Simulation summary

SrMo<sub>2</sub>O<sub>7</sub> [C2] | DFT (r2SCAN) | mean atomic volume 20.7 Å^3/atom
vacancy-ordered double perovskite Cs2PdI6 | r²SCAN+rVV10 | mean atomic volume 40.0 Å^3/atom
CaSnBr<sub>4</sub> [P2<sub>1</sub>/m] | r²SCAN+rVV10 | mean atomic volume 29.0 Å^3/atom
Cs<sub>2</sub>AgBiCl<sub>6</sub> double perovskite [Fm-3m] | r²SCANh | mean atomic volume 31.6 Å^3/atom; vs lab value: volume 31.43 Å³/atom (293 K, diffraction)
Rb<sub>2</sub>KInF<sub>6</sub> [P2<sub>1</sub>/c] | DFT (r2SCAN) | mean atomic volume 18.8 Å^3/atom; vs lab value: volume 18.60 Å³/atom (143 K, diffraction)
CoCl<sub>2</sub>·2H<sub>2</sub>O [C2/m] | r²SCAN+rVV10 | mean atomic volume 11.7 Å^3/atom; vs lab value: volume 12.02 Å³/atom (5 K, diffraction)
AlB2-type ScB<sub>2</sub> | DFT-PBE | mean atomic volume 10.0 Å^3/atom; vs lab value: volume 10.08 Å³/atom (diffraction)
BaBe<sub>4</sub>O<sub>5</sub> [Cmm2] | DFT (r2SCAN) | mean atomic volume 11.3 Å^3/atom
CsCu<sub>2</sub>As [I4<sub>1</sub>/amd] | hybrid DFT (HSE06) | mean atomic volume 30.4 Å^3/atom
rock salt TlBr [Fm-3m] | DFT-PBE | mean atomic volume 38.9 Å^3/atom; vs lab value: TlBr (Pm-3m): volume 31.52 Å³/atom (diffraction)
SrTc<sub>2</sub>O<sub>8</sub> [I-4] | DFT-PBE | mean atomic volume 17.3 Å^3/atom
RbCeS<sub>2</sub> [R-3m] | DFT (r2SCAN) | mean atomic volume 30.1 Å^3/atom; vs lab value: volume 29.77 Å³/atom (293 K, diffraction)
ZnBeGe<sub>2</sub>N<sub>4</sub> [P-4m2] | r²SCANh | mean atomic volume 10.1 Å^3/atom
CsLa<sub>2</sub>Br<sub>4</sub>Cl [C2/m] | HSE06+D3 | mean atomic volume 31.0 Å^3/atom
Hf<sub>4</sub>CuBe<sub>2</sub> [Cmmm] | DFT (r2SCAN) | mean atomic volume 16.6 Å^3/atom
BiCuS<sub>2</sub> [Cmc2<sub>1</sub>] | r²SCAN+rVV10 | mean atomic volume 21.9 Å^3/atom; vs lab value: BiCuS2 (Pnma): volume 21.85 Å³/atom (diffraction)
NiFeO<sub>2</sub>F [P-1] | r²SCAN+rVV10 | mean atomic volume 10.2 Å^3/atom
Cr2WO6 [P312] | r²SCAN+U | mean atomic volume 10.3 Å^3/atom; vs lab value: Cr2WO6 (P42/mnm): volume 10.28 Å³/atom (diffraction)
FeNi<sub>3</sub>C [Pm-3m] | DFT (r2SCAN) | mean atomic volume 10.4 Å^3/atom
MgNiSi [Cmcm], no spin | DFT (r2SCAN) | mean atomic volume 13.3 Å^3/atom
Ca<sub>2</sub>LaAu [Pmn2<sub>1</sub>] | DFT (r2SCAN) | mean atomic volume 33.0 Å^3/atom
Zr<sub>5</sub>ZnIn<sub>3</sub> [P6<sub>3</sub>/mcm] | DFT (r2SCAN) | mean atomic volume 21.6 Å^3/atom
AgFe<sub>5</sub>O<sub>8</sub> [R-3m] | r²SCAN+U | mean atomic volume 11.2 Å^3/atom
Li<sub>3</sub>La<sub>3</sub>As<sub>4</sub> [I-43d] | r²SCAN+rVV10 | mean atomic volume 21.4 Å^3/atom